Computed values

| Compound | Symmetry | System | Method | Volume [A^3/atom] | experimental value |
|---|---|---|---|---|---|
| VNa$_3$F$_7$ | P4/mbm | - | PBE+U | 14.0 | - |
| L10 AlTi | - | 6 GPa | vdW-DF-cx | 15.3 | - |
| AlB5P6 | Amm2 | at 0.5 GPa | GFN1-xTB (tight binding) | 17.1 | - |
| InAl2GaAs3Sb | Cm | Cm order with 54% unlike pairs | r2SCAN | 25.7 | - |
| Nb3AlC2 | P63/mmc | - | PBEsol | 13.2 | - |
| Pt2IrNiSi4 | Pm | - | PBE | 14.4 | - |
| 3C-SiC | F$\bar{4}$3m | uniaxially strained by +2.4% along [001] | PET-OMat-S (machine-learned potential) | 10.6 | unstrained SiC (F-43m): volume = 10.35 Å³/atom (diffraction) |
| rhombohedral BiAlO3 | R3c | -1.2% uniaxial strain along [0001] | PET-MAD-S 1.6 (machine-learned potential) | 11.0 | - |
| Al$_8$CuPtIr$_2$ | C222 | uniaxially strained by +1.2% along [001] | MACE-MPA-0 (machine-learned potential) | 15.8 | - |
| NbFePb$_2$O$_6$ | P4/mmm | -1% (100) biaxial strain | SevenNet-0 (machine-learned potential) | 13.2 | - |
| Ti$_2$HfO$_6$ | C2 | - | PBE | 21.5 | - |
| wurtzite GaN | - | - | GFN1-xTB (tight binding) | 13.0 | volume = 11.52 Å³/atom (diffraction) |
| InAg | P$\bar{6}$m2 | uniaxially strained by +2% along [11$\bar{2}$0] | PBEsol | 20.0 | - |
| Hf5NbN6 | C2/m | - | PBEsol | 11.2 | - |
| TiAl$_2$CaO$_6$ | P4/mmm | - | r2SCAN | 9.5 | - |
| Zn$_5$MgO$_6$ | Cm | +1.6% (001) biaxial strain | PBE | 12.5 | - |
| cubic CdKF$_3$ | Pm$\bar{3}$m | - | PBE | 17.8 | CdKF3 (Pnma): volume = 16.13 Å³/atom (diffraction) |
| HfZr2TiN4 | Pmm2 | -1% biaxial strain in the (001) plane | r2SCAN | 11.2 | - |
| GaAl4As5 | Cm | - | GFN1-xTB (tight binding) | 22.1 | - |
| Co$_2$MgO$_3$ | P3m1 | 16 GPa | rigid-ion Morse (force field) | 10.9 | - |
| TiZrMn$_2$O$_6$ | R3 | +1.5% (0001) biaxial strain | LDA | 10.9 | - |
| diamond cubic Si | Fd$\bar{3}$m | - | SevenNet-0 (machine-learned potential) | 20.4 | volume = 20.02 Å³/atom (298 K, diffraction) |
| Al$_3$As$_2$Sb | P3m1 | - | r2SCAN | 25.0 | - |
| Al$_5$CuAg$_4$ | P$\bar{6}$m2 | - | PET-MAD-S 1.6 (machine-learned potential) | 15.9 | - |